Computed values

Ba2Pt6InGa (space group R-3m); DFT (r2SCAN); E_f -0.73 eV per atom
Ni5GeP (space group P4/mmm); DFT (r2SCAN); E_f -0.39 eV per atom
Li3Fe(BO3)2 (space group P-1); r2SCAN+U; E_f -2.38 eV per atom
Sc2V2Ge2C (space group I4/mmm); DFT (r2SCAN); E_f -0.78 eV per atom
NiInSe2 (space group Cc); DFT (r2SCAN); E_f -0.44 eV per atom
Ca2NiCu4Ga3 (space group P-4m2); DFT (r2SCAN); E_f -0.24 eV per atom
BaRh2Zn3 (space group P6/mmm); DFT (r2SCAN); E_f -0.39 eV per atom
C21H12OS2 (space group P2/c); r2SCAN+rVV10; E_f 0.04 eV per atom
Ag2Au4Zn3 (space group C2/m); DFT (r2SCAN); E_f -0.15 eV per atom
Zr6Zn5Al (space group Immm); DFT (r2SCAN); E_f -0.33 eV per atom
Pt8In2Bi (space group P4/mmm); DFT (r2SCAN); E_f -0.33 eV per atom
CaNi6Sn6 (space group Immm); DFT (r2SCAN); E_f -0.23 eV per atom
Mn16SiC4 (space group C2/m); DFT (r2SCAN); E_f -0.06 eV per atom
C3H3LiMnO6 (space group P2_13); r2SCAN+U+rVV10; E_f -1.31 eV per atom
TiPdCuGa (space group F-43m); DFT (r2SCAN); E_f -0.48 eV per atom
MgTiTa (space group P4/nmm); DFT (r2SCAN); E_f 0.07 eV per atom
La8P4S3 (space group C2/m); r2SCAN+rVV10; E_f -1.98 eV per atom
V6FeIn (space group Pm-3); DFT (r2SCAN); E_f 0.04 eV per atom
MgPd2Pt (space group P4/mmm); DFT (r2SCAN); E_f -0.52 eV per atom
LaMg2Pt (space group Cmcm); DFT (r2SCAN); E_f -0.75 eV per atom
Rb2KSbF6 (space group R3); DFT (r2SCAN); E_f -2.80 eV per atom
monazite-type TbPO4; DFT (r2SCAN); E_f -3.29 eV per atom [measured: TbPO4 (I41/amd): formation enthalpy = -1969 kJ/mol (powder, 298.15 K, oxide-melt solution calorimetry)]
SrPd(PO4)2 (space group P-3); DFT (r2SCAN); E_f -2.15 eV per atom
Cs3RbMo2O8 (space group P-3m1); DFT (r2SCAN); E_f -2.29 eV per atom